Simulation summary

In experiments on ClOY (P4/nmm), the volume is 16.75 Å³/atom (diffraction). According to r2SCAN+rVV10, rhombohedral ClOY has a volume per atom of 19 Å³ per atom.
At the r²SCAN level, BaCdH4 (P2_1/c) shows a formation energy of -0.2 eV/atom.
According to HSE, CCuN (R3m) has a volume per atom of 23 Å³ per atom.
According to r²SCAN, Cr2PbS4 (Fd-3m) has a magnetization M of 0.9 Bohr magnetons per atom.
According to r2SCAN+D4, NbO4Ti (P-1) has a formation energy of -3.1 eV/atom.
According to r²SCAN, AsBaLi (P-6m2) has a magnetization M of 0.0 Bohr magnetons per atom.
According to HSE, CsCu2LaS4 (Pc) has a theoretical Eg of 2.1 eV.
At the r²SCAN level, Hf3Pd4Sn4 (P-43m) shows a volume per atom of 23 Å³ per atom.
Experiment gives Br2IRb (Pnma) a density of 3.84 g/cm³ (orthorhombic). According to r2SCAN+rVV10, Br2IRb (Pnma) has a ρ_calc of 4.28 g/cm^3, a formation energy ΔEcp relative to the most competing phases of -54 meV per atom and an atomisation energy per atom of 2.40 eV/atom.
At the r²SCAN level, HTi (Fm-3m) shows a K of 148 GPa, a shear elastic modulus of 45 GPa and a Young's modulus E of 123 GPa.
At the r2SCAN+U level, HMn2O4 (Pm) shows a volume per atom of 10 Å³ per atom.
At the r²SCAN level, CoTh2N3 (Immm) shows a volume per atom of 14 Å³ per atom.
At the PBEsol+U+V (U and V by linear response) level, RbMn2P2H (I4mm) (element: Mn) shows a largest magnetic moment on any atom calculated with PBEsol+U+V of 4.12 Bohr magnetons.
According to r²SCAN, FLuO2Pb (Pnma) has a magnetization M of 0.0 Bohr magnetons per atom.
At the r²SCAN level, BiPd6Sc (Fm-3m) shows a magnetization M of 0.0 Bohr magnetons per atom.
At the GGA-PBE level, GdPt5 (F-43m) shows a magnetization M of 0.0 Bohr magnetons per atom.